First-principles data

At the DFT-r2SCAN level, LaPdGeC (P4/nmm, No. 129) shows a calculated band gap of 0.00 eV. According to DFT-r2SCAN, ordered Hf0.25Zr0.5Ti0.25O2 (I-42m, No. 121) (under biaxial strain of +2% in the (001) plane, other dimensions fixed) has an energy relative to the unstrained cell of 15.47 meV/atom and a mean in-plane stress, positive in tension of 10.79 GPa. At the HSE12 level, VF2Cl2 (P2/c, No. 13) (under an applied pressure of 4.5 GPa) shows a net moment of 0.20 μB/atom. At the DFT-r2SCAN level, BaMgC2O6 (R-3, No. 148) shows a volume of 12.2 Å³/atom. Experiment gives BaMgC2O6 (R32) a volume of 12.21 Å³/atom (diffraction). According to r2SCAN+D3(BJ), Cs2Na2HgSb2 (R-3m, No. 166) (remark: without LO-TO splitting) has a top optical phonon of 198 cm-1. At the DFT-HSE06 level, MoPtNi2 (Pmm2) shows a calculated band gap of 0.00 eV. At the DFT-PBEsol level, Ga2InAsSb2 (Imm2, No. 44) (+4.5% uniaxial deformation along [001]) (remark: without LO-TO splitting) shows a top optical phonon of 222 cm-1. At the PBEsol+DMFT level, ZrMn2O6 (P-31m) (at 10 GPa) (remark: not the ground state) shows a largest lasting moment of a d shell in the paramagnet of 2.888 μB and a largest instantaneous moment of a d shell of 3.092 μB.